DFT results

MgMoO4 (space group P21/c) / r2SCAN+D3(BJ)-ATM / formation energy: -2.40 eV per atom [experiment: MgMoO4 (C2/m): formation enthalpy = -1400 kJ/mol, or -2.419 eV/atom (298 K, Kubaschewski's thermochemical tables)]
LiNbO3-type ZnTiO3 (space group R3c) / BEEF-vdW / formation energy: -2.40 eV per atom [experiment: ZnTiO3 (R-3): formation enthalpy = -309.1 kcal/mol (298 K)]
LuTiSbO6 (space group P312) / r2SCAN meta-GGA / formation energy: -2.82 eV per atom
Ba2SbBr (space group P4/mmm, no. 123) / MACE-MPA-0 (machine-learned potential) / formation energy: -1.54 eV per atom
Ta4GeSi7 (space group P4mm, no. 99) / r2SCAN+SOC / formation energy: -0.34 eV per atom
Cu2SiS3 (space group Imm2, no. 44) / HSE06 hybrid DFT / formation energy: -0.57 eV per atom
calcium rhodium indium germanide (CaRh3InGe) (space group P-6m2, no. 187) / HSE06 hybrid DFT / formation energy: -0.67 eV per atom
PdNiIn2 (space group Fm-3m) / RPA@r2SCAN / formation energy: -0.36 eV per atom
Sc4CO (space group P2/m) / DFT (PBEsol) / formation energy: -1.29 eV per atom
InMg5 (space group P4/mmm) / optB88-vdW / formation energy: -0.02 eV per atom
Ti-Pt-Cu-In compound TiPtCuIn (space group F-43m, no. 216) / DFT-LDA / formation energy: -0.50 eV per atom
ZrTiNi2Ge4 (space group P4mm) / DFT (PBEsol) / formation energy: -0.59 eV per atom
silver copper titanium sulfide (Ag2Cu2TiS4) (space group I-42m, no. 121) / HSE06 hybrid DFT / formation energy: -0.70 eV per atom
Al5N2As3 (space group Cm, no. 8) / HSE06 hybrid DFT (remark: doubtful: it includes the strain energy of another functional's geometry) / formation energy: -0.70 eV per atom
PtSnZrS4Se2 (space group Cm, no. 8) / rVV10 / formation energy: -0.77 eV per atom
Hg-Ni compound HgNi (space group Pm-3m, no. 221) / PET-OMat-S (machine-learned potential) / formation energy: 0.23 eV per atom
sodium lithium selenide (Na3LiSe2) (space group P-4m2, no. 115) / r2SCAN meta-GGA / formation energy: -1.28 eV per atom
copper thallium iodide (CuTlI4) (space group I-4, no. 82) / PET-OMat-S+D3(BJ) (machine-learned potential) / formation energy: -0.51 eV per atom
BaPb2Te3 (space group P-3m1) / MS-B86bl / formation energy: -0.85 eV per atom
TiCs2Br5I (space group I4mm, no. 107) / PET-MAD-S 1.6 (machine-learned potential) / formation energy: -1.82 eV per atom
potassium cesium magnesium arsenide (KCsMg2As2) (space group P4mm, no. 99) / DFT (PBEsol) / formation energy: -0.67 eV per atom
Mg-Pd-In compound Mg6PdIn2 (space group P-62m, no. 189) / HSE06 hybrid DFT (remark: doubtful: it includes the strain energy of another functional's geometry) / formation energy: -0.31 eV per atom
BiGaSe3 (space group R3m) / HSE06+D3(BJ) / formation energy: -0.45 eV per atom
Li2SiTe3 (space group Cc, no. 9) / DFT (PBEsol) / formation energy: -0.50 eV per atom
Ba2SrCdS4 (space group Cmmm) / r2SCAN meta-GGA / formation energy: -1.90 eV per atom
CaBiO2I (space group Cmcm) / DFT (PBEsol) / formation energy: -1.94 eV per atom
Ti-V-Rh compound Ti2VRh (space group P4/mmm, no. 123) / optPBE-vdW / formation energy: -0.45 eV per atom
Cs2SeN2 (space group R-3m, no. 166) / DFT-LDA / formation energy: -0.77 eV per atom
vanadium germanide (VGe2) (space group I4/mmm, no. 139) / SCAN / formation energy: -0.20 eV per atom
TlCaSbBr3Cl3 (space group P1, no. 1) / r2SCAN+SOC / formation energy: -1.49 eV per atom
KAgBiCl6 (space group C2) / r2SCAN+SOC / formation energy: -1.13 eV per atom
GaSeCl (space group P21/m, no. 11) / BEEF-vdW / formation energy: -0.92 eV per atom